DFT results

Task: estimate the DFT-HSE06 result for Ba3Ge2B6O16 [P-1].
Answer: lattice thermal conductivity along a at 300 K by the Boltzmann equation in HSE06 2.46 W/(m K), lattice thermal conductivity along b at 300 K by the Boltzmann equation in HSE06 1.34 W/(m K), lattice thermal conductivity along c at 300 K by the Boltzmann equation in HSE06 2.62 W/(m K), free path beyond which half of the heat is carried at 300 K by the Boltzmann equation in HSE06 16.2 nm, mean lattice thermal conductivity with one isotope of each element at 300 K by the Boltzmann equation in HSE06 2.15 W/(m K) and share of the heat-carrying phonons' scattering that is by four-phonon collisions at 300 K by the Boltzmann equation in HSE06 19.8 %

Task: estimate the DFT-HSE06 result for the chromium uranium oxide Cr$_2$UO$_6$ [P$\bar{3}$1m, trigonal] (remark: without scattering by spins).
Answer: lattice thermal conductivity along a at 300 K by the Boltzmann equation in HSE06 23.81 W/(m K), lattice thermal conductivity along b at 300 K by the Boltzmann equation in HSE06 23.81 W/(m K), lattice thermal conductivity along c at 300 K by the Boltzmann equation in HSE06 25.86 W/(m K), mean lattice thermal conductivity with one isotope of each element at 300 K by the Boltzmann equation in HSE06 24.59 W/(m K) and lattice thermal conductivity in its best direction at 300 K by the Boltzmann equation in HSE06 25.86 W/(m K)

Task: estimate the DFT-HSE06 result for wadeite-type Rb$_2$HfSi$_3$O$_9$.
Answer: lattice thermal conductivity along a at 300 K by the Boltzmann equation in HSE06 1.51 W/(m K), lattice thermal conductivity along b at 300 K by the Boltzmann equation in HSE06 1.51 W/(m K), lattice thermal conductivity along c at 300 K by the Boltzmann equation in HSE06 1.89 W/(m K), free path beyond which half of the heat is carried at 300 K by the Boltzmann equation in HSE06 19.1 nm, mean lattice thermal conductivity with one isotope of each element at 300 K by the Boltzmann equation in HSE06 1.65 W/(m K) and share of the heat-carrying phonons' scattering that is by four-phonon collisions at 300 K by the Boltzmann equation in HSE06 20.1 %

Task: estimate the DFT-HSE06 result for the lithium niobium nitride LiNbN$_2$ [Pnma, orthorhombic].
Answer: lattice thermal conductivity along a at 300 K by the Boltzmann equation in HSE06 7.45 W/(m K), lattice thermal conductivity along b at 300 K by the Boltzmann equation in HSE06 13.18 W/(m K), lattice thermal conductivity along c at 300 K by the Boltzmann equation in HSE06 6.63 W/(m K), free path beyond which half of the heat is carried at 300 K by the Boltzmann equation in HSE06 32.6 nm, mean lattice thermal conductivity with one isotope of each element at 300 K by the Boltzmann equation in HSE06 9.14 W/(m K) and share of the heat-carrying phonons' scattering that is by four-phonon collisions at 300 K by the Boltzmann equation in HSE06 10.8 %

Task: estimate the DFT-HSE06 result for Ga2AlN3 [Imm2].
Answer: lattice thermal conductivity along a at 300 K by the Boltzmann equation in HSE06 152.21 W/(m K), lattice thermal conductivity along b at 300 K by the Boltzmann equation in HSE06 115.28 W/(m K), lattice thermal conductivity along c at 300 K by the Boltzmann equation in HSE06 118.38 W/(m K), free path beyond which half of the heat is carried at 300 K by the Boltzmann equation in HSE06 377.7 nm, mean lattice thermal conductivity with one isotope of each element at 300 K by the Boltzmann equation in HSE06 138.88 W/(m K) and share of the heat-carrying phonons' scattering that is by four-phonon collisions at 300 K by the Boltzmann equation in HSE06 2.4 %

Task: estimate the DFT-HSE06 result for Y$_4$N$_2$S$_3$ [C2/m, monoclinic].
Answer: lattice thermal conductivity along a at 300 K by the Boltzmann equation in HSE06 6.67 W/(m K), lattice thermal conductivity along b at 300 K by the Boltzmann equation in HSE06 13.37 W/(m K), lattice thermal conductivity along c at 300 K by the Boltzmann equation in HSE06 7.01 W/(m K), free path beyond which half of the heat is carried at 300 K by the Boltzmann equation in HSE06 54.5 nm, mean lattice thermal conductivity with one isotope of each element at 300 K by the Boltzmann equation in HSE06 8.96 W/(m K) and share of the heat-carrying phonons' scattering that is by four-phonon collisions at 300 K by the Boltzmann equation in HSE06 6.1 %

Task: estimate the DFT-HSE06 result for Ca2V2O7 [P-1].
Answer: lattice thermal conductivity along a at 300 K by the Boltzmann equation in HSE06 3.03 W/(m K), lattice thermal conductivity along b at 300 K by the Boltzmann equation in HSE06 2.49 W/(m K), lattice thermal conductivity along c at 300 K by the Boltzmann equation in HSE06 2.24 W/(m K), free path beyond which half of the heat is carried at 300 K by the Boltzmann equation in HSE06 12.9 nm, mean lattice thermal conductivity with one isotope of each element at 300 K by the Boltzmann equation in HSE06 2.65 W/(m K) and share of the heat-carrying phonons' scattering that is by four-phonon collisions at 300 K by the Boltzmann equation in HSE06 9.2 %

Task: estimate the DFT-HSE06 result for PKU-5 (Al4B6O15).
Answer: lattice thermal conductivity along a at 300 K by the Boltzmann equation in HSE06 10.11 W/(m K), lattice thermal conductivity along b at 300 K by the Boltzmann equation in HSE06 10.11 W/(m K), lattice thermal conductivity along c at 300 K by the Boltzmann equation in HSE06 22.16 W/(m K), free path beyond which half of the heat is carried at 300 K by the Boltzmann equation in HSE06 72.8 nm, mean lattice thermal conductivity with one isotope of each element at 300 K by the Boltzmann equation in HSE06 14.18 W/(m K) and share of the heat-carrying phonons' scattering that is by four-phonon collisions at 300 K by the Boltzmann equation in HSE06 6.4 %

Experimentally, NaBiTe2 (alloy, Fm-3m) has a thermal conductivity of 0.64 W/(m K) (300 K).
Task: estimate the DFT-HSE06 result for the sodium bismuth telluride NaBiTe$_2$ [R$\bar{3}$m, rhombohedral].
Answer: lattice thermal conductivity along a at 300 K by the Boltzmann equation in HSE06 1.05 W/(m K), lattice thermal conductivity along b at 300 K by the Boltzmann equation in HSE06 1.05 W/(m K), lattice thermal conductivity along c at 300 K by the Boltzmann equation in HSE06 0.57 W/(m K), free path beyond which half of the heat is carried at 300 K by the Boltzmann equation in HSE06 5.8 nm, mean lattice thermal conductivity with one isotope of each element at 300 K by the Boltzmann equation in HSE06 0.89 W/(m K) and share of the heat-carrying phonons' scattering that is by four-phonon collisions at 300 K by the Boltzmann equation in HSE06 14.9 %

Q: What does DFT-HSE06 give for the iridium antimonide IrSb$_2$ [P2$_1$/c, monoclinic]?
A: The lattice thermal conductivity along a at 300 K by the Boltzmann equation in HSE06 is 21.27 W/(m K), the lattice thermal conductivity along b at 300 K by the Boltzmann equation in HSE06 is 22.90 W/(m K), the lattice thermal conductivity along c at 300 K by the Boltzmann equation in HSE06 is 23.29 W/(m K), the free path beyond which half of the heat is carried at 300 K by the Boltzmann equation in HSE06 is 116.4 nm, the mean lattice thermal conductivity with one isotope of each element at 300 K by the Boltzmann equation in HSE06 is 22.21 W/(m K) and the share of the heat-carrying phonons' scattering that is by four-phonon collisions at 300 K by the Boltzmann equation in HSE06 is 3.2 %.

Task: estimate the DFT-HSE06 result for the copper cadmium gallium telluride CuCd$_2$GaTe$_4$ [I$\bar{4}$2m, tetragonal].
Answer: lattice thermal conductivity along a at 300 K by the Boltzmann equation in HSE06 4.19 W/(m K), lattice thermal conductivity along b at 300 K by the Boltzmann equation in HSE06 4.19 W/(m K), lattice thermal conductivity along c at 300 K by the Boltzmann equation in HSE06 4.27 W/(m K), free path beyond which half of the heat is carried at 300 K by the Boltzmann equation in HSE06 106.5 nm, mean lattice thermal conductivity with one isotope of each element at 300 K by the Boltzmann equation in HSE06 4.27 W/(m K) and share of the heat-carrying phonons' scattering that is by four-phonon collisions at 300 K by the Boltzmann equation in HSE06 16.3 %

Q: What does DFT-HSE06 give for MgMn$_2$(PO$_4$)$_2$ [P$\bar{1}$, triclinic] (remark: without scattering by spins)?
A: The lattice thermal conductivity along a at 300 K by the Boltzmann equation in HSE06 is 3.86 W/(m K), the lattice thermal conductivity along b at 300 K by the Boltzmann equation in HSE06 is 3.98 W/(m K), the lattice thermal conductivity along c at 300 K by the Boltzmann equation in HSE06 is 3.22 W/(m K), the mean lattice thermal conductivity with one isotope of each element at 300 K by the Boltzmann equation in HSE06 is 3.78 W/(m K) and the lattice thermal conductivity in its best direction at 300 K by the Boltzmann equation in HSE06 is 4.71 W/(m K).

Q: What does DFT-HSE06 give for the sodium tin oxide Na$_4$SnO$_3$ [Cc, monoclinic]?
A: The lattice thermal conductivity along a at 300 K by the Boltzmann equation in HSE06 is 1.58 W/(m K), the lattice thermal conductivity along b at 300 K by the Boltzmann equation in HSE06 is 1.12 W/(m K), the lattice thermal conductivity along c at 300 K by the Boltzmann equation in HSE06 is 1.46 W/(m K), the free path beyond which half of the heat is carried at 300 K by the Boltzmann equation in HSE06 is 12.7 nm, the mean lattice thermal conductivity with one isotope of each element at 300 K by the Boltzmann equation in HSE06 is 1.43 W/(m K) and the share of the heat-carrying phonons' scattering that is by four-phonon collisions at 300 K by the Boltzmann equation in HSE06 is 14.0 %.

Task: estimate the DFT-HSE06 result for SrZnO2 [Pnma].
Answer: lattice thermal conductivity along a at 300 K by the Boltzmann equation in HSE06 4.92 W/(m K), lattice thermal conductivity along b at 300 K by the Boltzmann equation in HSE06 6.20 W/(m K), lattice thermal conductivity along c at 300 K by the Boltzmann equation in HSE06 3.83 W/(m K), free path beyond which half of the heat is carried at 300 K by the Boltzmann equation in HSE06 24.1 nm, mean lattice thermal conductivity with one isotope of each element at 300 K by the Boltzmann equation in HSE06 5.03 W/(m K) and share of the heat-carrying phonons' scattering that is by four-phonon collisions at 300 K by the Boltzmann equation in HSE06 5.8 %

Q: What does DFT-HSE06 give for CuZn2GaS4 [I-42m]?
A: The lattice thermal conductivity along a at 300 K by the Boltzmann equation in HSE06 is 14.37 W/(m K), the lattice thermal conductivity along b at 300 K by the Boltzmann equation in HSE06 is 14.37 W/(m K), the lattice thermal conductivity along c at 300 K by the Boltzmann equation in HSE06 is 15.50 W/(m K), the free path beyond which half of the heat is carried at 300 K by the Boltzmann equation in HSE06 is 296.0 nm, the mean lattice thermal conductivity with one isotope of each element at 300 K by the Boltzmann equation in HSE06 is 14.95 W/(m K) and the share of the heat-carrying phonons' scattering that is by four-phonon collisions at 300 K by the Boltzmann equation in HSE06 is 14.7 %.

Task: estimate the DFT-HSE06 result for Mg2CdZnO4 [I-42m].
Answer: lattice thermal conductivity along a at 300 K by the Boltzmann equation in HSE06 27.99 W/(m K), lattice thermal conductivity along b at 300 K by the Boltzmann equation in HSE06 27.99 W/(m K), lattice thermal conductivity along c at 300 K by the Boltzmann equation in HSE06 16.63 W/(m K), free path beyond which half of the heat is carried at 300 K by the Boltzmann equation in HSE06 87.9 nm, mean lattice thermal conductivity with one isotope of each element at 300 K by the Boltzmann equation in HSE06 25.63 W/(m K) and share of the heat-carrying phonons' scattering that is by four-phonon collisions at 300 K by the Boltzmann equation in HSE06 5.8 %

Measurements on AlN (P63mc) find a thermal conductivity of 180 W/(m K) (substrate ceramic).
Q: What does DFT-HSE06 give for AlN (aluminium nitride)?
A: The lattice thermal conductivity along a at 300 K by the Boltzmann equation in HSE06 is 351.21 W/(m K), the lattice thermal conductivity along b at 300 K by the Boltzmann equation in HSE06 is 351.21 W/(m K), the lattice thermal conductivity along c at 300 K by the Boltzmann equation in HSE06 is 314.69 W/(m K), the free path beyond which half of the heat is carried at 300 K by the Boltzmann equation in HSE06 is 275.5 nm, the mean lattice thermal conductivity with one isotope of each element at 300 K by the Boltzmann equation in HSE06 is 339.36 W/(m K) and the share of the heat-carrying phonons' scattering that is by four-phonon collisions at 300 K by the Boltzmann equation in HSE06 is 2.1 %.

Task: estimate the DFT-HSE06 result for HgS (mercury(II) sulfide) [P6$_3$mc, hexagonal] (remark: k-mesh untested).
Answer: lattice thermal conductivity along a at 300 K by the Boltzmann equation in HSE06 1.66 W/(m K), lattice thermal conductivity along b at 300 K by the Boltzmann equation in HSE06 1.66 W/(m K), lattice thermal conductivity along c at 300 K by the Boltzmann equation in HSE06 2.02 W/(m K), mean lattice thermal conductivity with one isotope of each element at 300 K by the Boltzmann equation in HSE06 1.79 W/(m K) and lattice thermal conductivity in its best direction at 300 K by the Boltzmann equation in HSE06 2.02 W/(m K)

Task: estimate the DFT-HSE06 result for the potassium platinum sulfide KPt$_2$S$_3$ [R$\bar{3}$m, rhombohedral].
Answer: lattice thermal conductivity along a at 300 K by the Boltzmann equation in HSE06 4.24 W/(m K), lattice thermal conductivity along b at 300 K by the Boltzmann equation in HSE06 4.24 W/(m K), lattice thermal conductivity along c at 300 K by the Boltzmann equation in HSE06 0.51 W/(m K), free path beyond which half of the heat is carried at 300 K by the Boltzmann equation in HSE06 28.3 nm, mean lattice thermal conductivity with one isotope of each element at 300 K by the Boltzmann equation in HSE06 3.04 W/(m K) and share of the heat-carrying phonons' scattering that is by four-phonon collisions at 300 K by the Boltzmann equation in HSE06 13.7 %

Q: What does DFT-HSE06 give for Ba$_2$MnTeO$_6$ [Fm$\bar{3}$m, cubic] (remark: without scattering by spins)?
A: The lattice thermal conductivity along a at 300 K by the Boltzmann equation in HSE06 is 5.05 W/(m K), the lattice thermal conductivity along b at 300 K by the Boltzmann equation in HSE06 is 5.05 W/(m K), the lattice thermal conductivity along c at 300 K by the Boltzmann equation in HSE06 is 5.05 W/(m K), the mean lattice thermal conductivity with one isotope of each element at 300 K by the Boltzmann equation in HSE06 is 5.08 W/(m K) and the lattice thermal conductivity in its best direction at 300 K by the Boltzmann equation in HSE06 is 5.05 W/(m K).

Q: What does DFT-HSE06 give for Ruddlesden-Popper dibarium stannate [I4/mmm, tetragonal]?
A: The lattice thermal conductivity along a at 300 K by the Boltzmann equation in HSE06 is 5.74 W/(m K), the lattice thermal conductivity along b at 300 K by the Boltzmann equation in HSE06 is 5.74 W/(m K), the lattice thermal conductivity along c at 300 K by the Boltzmann equation in HSE06 is 4.22 W/(m K), the free path beyond which half of the heat is carried at 300 K by the Boltzmann equation in HSE06 is 30.9 nm, the mean lattice thermal conductivity with one isotope of each element at 300 K by the Boltzmann equation in HSE06 is 5.26 W/(m K) and the share of the heat-carrying phonons' scattering that is by four-phonon collisions at 300 K by the Boltzmann equation in HSE06 is 11.1 %.

Q: What does DFT-HSE06 give for the tantalum vanadium oxide TaVO$_4$ [I4$_1$md, tetragonal] (remark: without scattering by spins)?
A: The lattice thermal conductivity along a at 300 K by the Boltzmann equation in HSE06 is 12.88 W/(m K), the lattice thermal conductivity along b at 300 K by the Boltzmann equation in HSE06 is 12.88 W/(m K), the lattice thermal conductivity along c at 300 K by the Boltzmann equation in HSE06 is 12.22 W/(m K), the mean lattice thermal conductivity with one isotope of each element at 300 K by the Boltzmann equation in HSE06 is 12.66 W/(m K) and the lattice thermal conductivity in its best direction at 300 K by the Boltzmann equation in HSE06 is 12.88 W/(m K).

Task: estimate the DFT-HSE06 result for Al$_4$GeO$_8$ [C2/m, monoclinic].
Answer: lattice thermal conductivity along a at 300 K by the Boltzmann equation in HSE06 16.05 W/(m K), lattice thermal conductivity along b at 300 K by the Boltzmann equation in HSE06 40.69 W/(m K), lattice thermal conductivity along c at 300 K by the Boltzmann equation in HSE06 19.74 W/(m K), free path beyond which half of the heat is carried at 300 K by the Boltzmann equation in HSE06 49.9 nm, mean lattice thermal conductivity with one isotope of each element at 300 K by the Boltzmann equation in HSE06 26.84 W/(m K) and share of the heat-carrying phonons' scattering that is by four-phonon collisions at 300 K by the Boltzmann equation in HSE06 2.8 %

Task: estimate the DFT-HSE06 result for CuNi$_2$TeO$_6$ [P1, triclinic] (remark: without scattering by spins).
Answer: lattice thermal conductivity along a at 300 K by the Boltzmann equation in HSE06 8.27 W/(m K), lattice thermal conductivity along b at 300 K by the Boltzmann equation in HSE06 7.24 W/(m K), lattice thermal conductivity along c at 300 K by the Boltzmann equation in HSE06 8.18 W/(m K), mean lattice thermal conductivity with one isotope of each element at 300 K by the Boltzmann equation in HSE06 7.58 W/(m K) and lattice thermal conductivity in its best direction at 300 K by the Boltzmann equation in HSE06 8.56 W/(m K)

Task: estimate the DFT-HSE06 result for AgGe3Te4 [Pm] (remark: without scattering by electrons; metallic, and in good metals electrons carry most of the heat; the lattice part leaves out scattering by electrons, so may be too high).
Answer: lattice thermal conductivity along a at 300 K by the Boltzmann equation in HSE06 0.77 W/(m K), lattice thermal conductivity along b at 300 K by the Boltzmann equation in HSE06 1.12 W/(m K), lattice thermal conductivity along c at 300 K by the Boltzmann equation in HSE06 0.55 W/(m K), mean lattice thermal conductivity with one isotope of each element at 300 K by the Boltzmann equation in HSE06 0.86 W/(m K) and lattice thermal conductivity in its best direction at 300 K by the Boltzmann equation in HSE06 1.12 W/(m K)

Q: What does DFT-HSE06 give for VO (vanadium(II) oxide) [Pmmn, orthorhombic] (remark: without scattering by spins)?
A: The lattice thermal conductivity along a at 300 K by the Boltzmann equation in HSE06 is 67.91 W/(m K), the lattice thermal conductivity along b at 300 K by the Boltzmann equation in HSE06 is 57.90 W/(m K), the lattice thermal conductivity along c at 300 K by the Boltzmann equation in HSE06 is 49.50 W/(m K), the mean lattice thermal conductivity with one isotope of each element at 300 K by the Boltzmann equation in HSE06 is 58.47 W/(m K) and the lattice thermal conductivity in its best direction at 300 K by the Boltzmann equation in HSE06 is 67.91 W/(m K).

Q: What does DFT-HSE06 give for the cesium iridium oxide Cs$_4$IrO$_4$ [C2/m, monoclinic] (remark: without scattering by spins)?
A: The lattice thermal conductivity along a at 300 K by the Boltzmann equation in HSE06 is 0.59 W/(m K), the lattice thermal conductivity along b at 300 K by the Boltzmann equation in HSE06 is 0.95 W/(m K), the lattice thermal conductivity along c at 300 K by the Boltzmann equation in HSE06 is 0.64 W/(m K), the mean lattice thermal conductivity with one isotope of each element at 300 K by the Boltzmann equation in HSE06 is 0.78 W/(m K) and the lattice thermal conductivity in its best direction at 300 K by the Boltzmann equation in HSE06 is 0.95 W/(m K).

Task: estimate the DFT-HSE06 result for Mg$_3$V$_2$O$_8$ (magnesium orthovanadate) [R$\bar{3}$m, rhombohedral].
Answer: lattice thermal conductivity along a at 300 K by the Boltzmann equation in HSE06 6.51 W/(m K), lattice thermal conductivity along b at 300 K by the Boltzmann equation in HSE06 6.51 W/(m K), lattice thermal conductivity along c at 300 K by the Boltzmann equation in HSE06 8.38 W/(m K), free path beyond which half of the heat is carried at 300 K by the Boltzmann equation in HSE06 25.2 nm, mean lattice thermal conductivity with one isotope of each element at 300 K by the Boltzmann equation in HSE06 7.18 W/(m K) and share of the heat-carrying phonons' scattering that is by four-phonon collisions at 300 K by the Boltzmann equation in HSE06 5.7 %

Q: What does DFT-HSE06 give for the magnesium cadmium oxide MgCd$_4$O$_5$ [P$\bar{6}$m2, hexagonal] (remark: metallic, and in good metals electrons carry most of the heat; the lattice part leaves out scattering by electrons, so may be too high)?
A: The lattice thermal conductivity along a at 300 K by the Boltzmann equation in HSE06 is 4.30 W/(m K), the lattice thermal conductivity along b at 300 K by the Boltzmann equation in HSE06 is 4.30 W/(m K), the lattice thermal conductivity along c at 300 K by the Boltzmann equation in HSE06 is 6.95 W/(m K), the free path beyond which half of the heat is carried at 300 K by the Boltzmann equation in HSE06 is 27.1 nm, the mean lattice thermal conductivity with one isotope of each element at 300 K by the Boltzmann equation in HSE06 is 5.24 W/(m K) and the share of the heat-carrying phonons' scattering that is by four-phonon collisions at 300 K by the Boltzmann equation in HSE06 is 10.2 %.

Task: estimate the DFT-HSE06 result for BeCdGe$_2$P$_4$ [I$\bar{4}$, tetragonal].
Answer: lattice thermal conductivity along a at 300 K by the Boltzmann equation in HSE06 22.62 W/(m K), lattice thermal conductivity along b at 300 K by the Boltzmann equation in HSE06 22.62 W/(m K), lattice thermal conductivity along c at 300 K by the Boltzmann equation in HSE06 19.40 W/(m K), free path beyond which half of the heat is carried at 300 K by the Boltzmann equation in HSE06 383.8 nm, mean lattice thermal conductivity with one isotope of each element at 300 K by the Boltzmann equation in HSE06 23.45 W/(m K) and share of the heat-carrying phonons' scattering that is by four-phonon collisions at 300 K by the Boltzmann equation in HSE06 6.7 %

Task: estimate the DFT-HSE06 result for ZnIn$_4$P$_4$S [R3m, rhombohedral].
Answer: lattice thermal conductivity along a at 300 K by the Boltzmann equation in HSE06 10.65 W/(m K), lattice thermal conductivity along b at 300 K by the Boltzmann equation in HSE06 10.65 W/(m K), lattice thermal conductivity along c at 300 K by the Boltzmann equation in HSE06 11.22 W/(m K), free path beyond which half of the heat is carried at 300 K by the Boltzmann equation in HSE06 175.4 nm, mean lattice thermal conductivity with one isotope of each element at 300 K by the Boltzmann equation in HSE06 10.93 W/(m K) and share of the heat-carrying phonons' scattering that is by four-phonon collisions at 300 K by the Boltzmann equation in HSE06 14.8 %

Experiment gives SiO2 (P42/mnm) a thermal conductivity of 80 W/(m K) (single crystal, 295 K, time-domain thermoreflectance).
Q: What does DFT-HSE06 give for rutile-type silicon(IV) oxide?
A: The lattice thermal conductivity along a at 300 K by the Boltzmann equation in HSE06 is 67.80 W/(m K), the lattice thermal conductivity along b at 300 K by the Boltzmann equation in HSE06 is 67.80 W/(m K), the lattice thermal conductivity along c at 300 K by the Boltzmann equation in HSE06 is 125.69 W/(m K), the free path beyond which half of the heat is carried at 300 K by the Boltzmann equation in HSE06 is 50.8 nm, the mean lattice thermal conductivity with one isotope of each element at 300 K by the Boltzmann equation in HSE06 is 89.03 W/(m K) and the share of the heat-carrying phonons' scattering that is by four-phonon collisions at 300 K by the Boltzmann equation in HSE06 is 2.1 %.